First-principles data

PET-OMAD-S (machine-learned potential) run on CuPt-ordered Ga0.5Al0.5As, +2.4% uniaxial strain along [0001] (remark: without LO-TO splitting) finished: maximum zone-center phonon frequency (no LO-TO splitting) = 344 cm^-1
non-SCC DFTB (tight binding) run on beta-tridymite silica (P63/mmc), +1.6% uniaxial strain along [0001] (remark: without LO-TO splitting) finished: maximum zone-center phonon frequency (no LO-TO splitting) = 1267 cm^-1; vs measured: unstrained SiO2 (rutile (stishovite), P42/mnm): highest zone-centre phonon = 967 cm⁻¹ (Raman scattering)